First-principles data

formula  space group  system  theory  result  expt.
Al4CO4  Cmc2_1  S_C, 1 in 4  hybrid DFT (HSE06)  lattice constant a 5.669 Å; lattice constant b 8.858 Å; lattice constant c 9.459 Å; mean distance from the doped site to its 4 nearest neighbours 2.353 Å; change in volume per atom 6.405 %  -
trirutile-type Bi2MgO6  -  -  hybrid DFT (HSE06)  lattice constant a 4.831 Å; lattice constant c 9.681 Å; density 7.912 g/cm³; mean distance to the nearest neighbour 2.082 Å; shortest distance between two atoms 2.079 Å  a = 4.826, c = 9.719 Å (powder)
TaNi5  F-43m  Cu substituting for Ni (16-fold site), 1 in 20  DFT (PBEsol)  lattice constant a 6.510 Å; mean distance from the doped site to its 16 nearest neighbours 2.737 Å; change in volume per atom 0.412 %  -
MgO2  Pa-3  Ba substituting for Mg, 1 in 16  hybrid DFT (HSE06)  lattice constant a 4.913 Å; mean distance from the doped site to its 6 nearest neighbours 2.530 Å; change in volume per atom 5.022 %  -
Al2Cu2Zn  P2/c  -  DFT (r2SCAN)  lattice constant a 4.075 Å; lattice constant b 8.634 Å; lattice constant c 5.769 Å  -
BaBi2CaZn  Cmc2_1  Ge_Bi (8-fold site), 1 in 12  DFT (r2SCAN)  lattice constant a 4.725 Å; lattice constant b 18.59 Å; lattice constant c 7.481 Å; mean distance from the doped site to its 8 nearest neighbours 3.075 Å; change in volume per atom -1.562 %  -
CoCuIn2  P6/mmm  Mg_In (next to 6 Cu), 1 in 18  DFT (r2SCAN)  lattice constant a 5.243 Å; lattice constant c 8.998 Å; mean distance from the doped site to its 6 nearest neighbours 2.612 Å; change in volume per atom -0.488 %  -
Al6NbW  C2/m  -  DFT (r2SCAN)  lattice constant a 9.214 Å; lattice constant b 3.852 Å; lattice constant c 7.549 Å; density 5.962 g/cm³; mean distance to the nearest neighbour 2.684 Å; β of the conventional cell 114.2 °  -